First-principles data

In$_{3}$GaAs$_{4}$ in #6 by DFT (LDA) → volume 26.2 Å³ per atom
Bi2SSeTe in P21/m by PBE+D3(BJ) → volume 29.1 Å³ per atom
ScB$_{2}$P$_{3}$ in #63 by DFT (LDA) → volume 13.5 Å³ per atom
BaCaF$_{2}$Cl$_{2}$ in #166 by PET-MAD-S 1.6 (machine-learned potential) → volume 23.7 Å³ per atom
Si$_{4}$GeSn$_{3}$ in #35, (001) in-plane biaxial strain of -0.8% by DFT-PBEsol → volume 25.1 Å³ per atom
TiV$_{2}$NbSi$_{8}$ in #25, (001) in-plane biaxial strain of +2% by DFT-PBE → volume 14.2 Å³ per atom
Cu2O in Pn-3m by DFT (LDA) → volume 12.2 Å³ per atom [experimental value: volume 12.96 Å³/atom (diffraction)]
PbCdSeTe in #160, (10-10) in-plane biaxial strain of -2.4% by PET-OMat-S (machine-learned potential) → volume 28.8 Å³ per atom
YIn$_{2}$Cu$_{3}$O$_{6}$ in #12, uniaxially strained by -1.2% along [001] by DFT-PBEsol → volume 14.2 Å³ per atom
AuCo$_{4}$In$_{3}$ in #187, at 5 GPa by DFT-PBEsol → volume 15.5 Å³ per atom
HfZrN$_{2}$ in #123 by DFT-PBEsol → volume 11.6 Å³ per atom
ReIrCu$_{2}$N$_{6}$ in #148, at 4 GPa by DFT-PBEsol → volume 9.9 Å³ per atom
NaAlSi in #129, (110) in-plane biaxial strain of +1% by PBE+D3(BJ) → volume 20.2 Å³ per atom [experimental value: unstrained NaAlSi (P4/nmm): volume 21.03 Å³/atom (diffraction)]
kesterite-type CZTSe, uniaxially strained by -1.5% along [001] by DFT-PBE → volume 23.9 Å³ per atom [experimental value: unstrained Cu2ZnSnSe4 (I-42m): volume 22.93 Å³/atom (diffraction)]
tin nitride in #220 by DFT (LDA) → volume 14.3 Å³ per atom
Hf$_{2}$ZrTiO$_{8}$ in #25, (001) in-plane biaxial strain of -2% by DFT-PBE → volume 19.9 Å³ per atom
CaPbHfTiO$_{6}$ in #6, at 3 GPa by DFT-r2SCAN (remark: doubtful: the cells may differ in a second way, such as a distortion that only some of them made, so their differences needn't come from the stated change) → volume 12.7 Å³ per atom
HgZnSe2 in R3m by DFT-PBE → volume 27.0 Å³ per atom
Pb$_{5}$SnSe$_{6}$ in #10 by DFT-r2SCAN → volume 29.1 Å³ per atom
GaSc$_{3}$O$_{6}$ in #146 by DFT (LDA) → volume 10.7 Å³ per atom
TiMn$_{2}$NbO$_{8}$ in #65 by DFT-r2SCAN (remark: not the ground state) → volume 10.4 Å³ per atom
AsTaO$_{4}$ in #52 by MACE-MPA-0+D3(BJ) (machine-learned potential) → volume 13.5 Å³ per atom
C$_{2}$Si$_{3}$ in #44 by DFT-PBE → volume 12.0 Å³ per atom
Zn$_{2}$SSe in #156, P3m1-ordered, unlike-pair fraction 12% by PET-OMat-S (machine-learned potential) → volume 21.9 Å³ per atom